Calculated properties

NbPtS₄ [P2/m, no. 10], 1 GPa; r2SCAN+rVV10; density of states N(E) averaged over approximately E_F ± 0.2 eV: 0.599 states/eV per atom
ordered W₀.₈Mo₀.₂N [P6̄m2, no. 187]; LAK; density of states N(E) averaged over approximately E_F ± 0.2 eV: 0.529 states/eV per atom
Hf₂Hg [I4/mmm, no. 139]; DFT (r2SCAN); density of states N(E) averaged over approximately E_F ± 0.2 eV: 0.687 states/eV per atom; average band velocity magnitude at E_F: 3.987 10⁵ m/s
fluorite cadmium fluoride, +2% (111) biaxial strain, out-of-plane dimension fixed; PBE0@PBE; calculated minimum direct band gap: 6.175 eV; vs observed: unstrained CdF2 (Fm-3m): smallest direct gap = 8.7 eV
Sr₂GaSbO₆ [P4/mmm, no. 123]; MACE-MPA-0 (machine-learned potential); formation energy per atom: -2.33 eV per atom
Nb₃Te₄ [P6₃/m, no. 176], -1% [11̄00] uniaxial strain; SevenNet-0 (machine-learned potential); average volume per atom: 26.4 A^3/atom; vs observed: unstrained Nb3Te4 (P63/m): volume = 25.69 Å³/atom (diffraction)
cubic zirconium monophosphide, 5 GPa; DFT (r2SCAN); density of states N(E) averaged over approximately E_F ± 0.2 eV: 0.432 states/eV per atom; average band velocity magnitude at E_F: 8.383 10⁵ m/s
Cu₆InSn [P4/mmm, no. 123]; DFT (PBEsol) (remark: without LO-TO splitting); highest optical phonon frequency at Γ: 236 cm-1
La₃C₂I [P3̄m1, no. 164]; PET-OMAD-S (machine-learned potential) (remark: without LO-TO splitting); highest optical phonon frequency at Γ: 400 cm-1
HfV₂O₆ [C2, no. 5]; PET-OMat-S (machine-learned potential) (remark: without LO-TO splitting); highest optical phonon frequency at Γ: 948 cm-1
FeTaS₄ [P6̄m2, no. 187]; PBE+D3(BJ); unit-cell edge length a: 3.232 Å; lattice constant c: 11.44 Å; ρ: 5.854 g/cc; mean nearest-neighbour (NN) spacing: 2.366 Å; shortest Ta–neighbor distance in the first coordination shell: 2.452 Å; longest Ta–neighbour distance in the first coordination sphere: 2.452 Å
CdGePAs [R3m, no. 160]; PET-MAD-S 1.6 (machine-learned potential); average volume per atom: 24.5 A^3/atom